GGA-PBEsol run on Lu2Ba2O5 (Ima2), -0.75% biaxial strain in the (100) plane finished: conduction-band effective mass = 0.47 m₀
GGA-PBEsol run on Ti7Ir (Fmmm) finished: atomic volume = 16.0 Å3/atom
r²SCAN run on RuSr3S6 (R-3c) finished: E_form = -1.29 eV atom⁻¹
N12-SX run on C40H60N2O6 (P-1), at 1 GPa finished: calculated lowest direct bandgap = 1.716 eV; vs measured: C40H60N2O6 (P-1): optical gap = 1.91 eV (film, optical absorption)
mBEEF run on Au3Ta (I4/mmm) finished: atomic volume = 16.7 Å3/atom
r²SCAN run on SnGe4S3Te2 (R3m), +1.6% biaxial strain in the (0001) plane (remark: doubtful) finished: directionally averaged hole effective mass (harmonic mean) = 0.353 m₀
HLE16 run on C5H5BrClN (Pca2_1) (remark: doubtful) finished: conduction-band effective mass = 7.53 m₀
DFT-LDA run on SnNaF2I (P2_1/m) (remark: doubtful: it includes the strain energy of another functional's geometry) finished: E_form = -2.18 eV atom⁻¹
r²SCAN run on PdSc2Sb3 (P-4m2), +1.5% biaxial strain in the (001) plane finished: DOS within ~0.2 eV of EF = 0.628 states/eV per atom, average in-plane stress (tensile positive) = 1.915 GPa
GGA-PBEsol run on kesterite ZnCu2GeS4 finished: calculated lowest direct bandgap = 0.596 eV; vs measured: band gap = 2.07 eV (300 K, optical transmission)
MS1 run on GaTaHfC (P-3m1) finished: E_form = -0.64 eV atom⁻¹
EAM (force field) run on Au4Pd3 (Immm) finished: atomic volume = 16.0 Å3/atom
PET-OMAD-S (machine-learned potential) run on AgIr5 (P4/mmm) finished: softest optical mode frequency at q = 0 (negative if unstable) = 67.63 cm-1
EAM (force field) run on Fe4PdCo2 (I4mm) finished: atomic volume = 11.9 Å3/atom
LAK run on Fe4ZrHf3 (P4/mmm) finished: DOS within ~0.4 eV of EF = 0.234 states/eV per atom
DFT-LDA run on CrO2Cl2 (P21), at 1.5 GPa finished: calculated E_gap = 2.17 eV
r²SCAN run on PbGe2SSe2 (Imm2), at 4 GPa (remark: doubtful: the gap is so narrow that the bands may be crossed or inverted) finished: calculated E_gap = 0.06 eV
rVV10+SOC run on NdOI (P4/nmm) finished: magnetization M = 0.99 μB/atom
HISS run on Zr2La2O7 (Fd-3m), +2% biaxial strain in the (001) plane finished: calculated lowest direct bandgap = 6.325 eV, directionally averaged hole effective mass (harmonic mean) = 0.818 m₀
r²SCAN run on RuFeP4 (P2/m), +2% biaxial strain in the (001) plane (remark: doubtful) finished: directionally averaged hole effective mass (harmonic mean) = 0.715 m₀
rev-vdW-DF2 run on TaMo3SSe7 (Pm) finished: atomic volume = 20.5 Å3/atom
MACE-MPA-0 (machine-learned potential) run on Fe3Pt2Ni5 (P3m1) finished: softest optical mode frequency at q = 0 (negative if unstable) = 29.22 cm-1
r2SCANh run on ZnPb3STe3 (R3m) finished: photon energy at which the absorption coefficient reaches 10 μm⁻¹ = 2.275 eV, spectral reflectance at 589 nm = 31.51 %, n(589 nm) = 3.538, imaginary refractive index (589 nm) = 0.265, n(193 nm) = 1.008, imaginary refractive index (193 nm) = 1.899
MVS run on SnSi2O4 (Pmc2_1) finished: DOS within ~0.4 eV of EF = 0.105 states/eV per atom
SevenNet-l3i5 (machine-learned potential) run on PdNiRu2Si2 (P4/mmm) finished: E_form = -0.38 eV atom⁻¹
rev-vdW-DF2 run on Zn2PdPt3Y2 (P3m1) finished: DOS within ~0.2 eV of EF = 0.394 states/eV per atom
HSE06+D3 run on COS (R3m), at 4 GPa finished: a-axis lattice constant = 5.584 angstrom, lattice parameter c = 5.558 angstrom, mass density = 1.994 g cm⁻³, ⟨dNN⟩ = 1.287 angstrom, shortest S nearest-neighbour distance = 1.540 angstrom, longest S bond length in the first coordination shell = 1.540 angstrom; vs measured: COS (F0_2, R3m) at ambient pressure: a = 6.21, c = 5.87 Å (below 135 K)
r²SCAN run on Ta2WB6 (R-3m), +1% uniaxial strain along [11-20] finished: DOS within ~0.2 eV of EF = 0.353 states/eV per atom, E_strain = 1.371 meV atom⁻¹, uniaxial stress (tension positive) = 4.894 GPa
DFT-LDA run on C2H18HgN2O12S2 (P-1), at 1 GPa finished: conduction-band effective mass = 1.20 m₀
rev-vdW-DF2 run on IF5 (Cmc21), at 3 GPa finished: atomic volume = 14.1 Å3/atom; vs measured: IF5 (C2/c) at ambient pressure: volume = 15.91 Å³/atom (diffraction)
vdW-DF3-opt1 run on Cd2Au2ScY (P4/mmm), +1.5% biaxial strain in the (110) plane finished: DOS within ~0.2 eV of EF = 0.500 states/eV per atom
MACE-MPA-0 (machine-learned potential) run on AlB3As4 (R3m), +3% uniaxial strain along [1-100] finished: atomic volume = 16.0 Å3/atom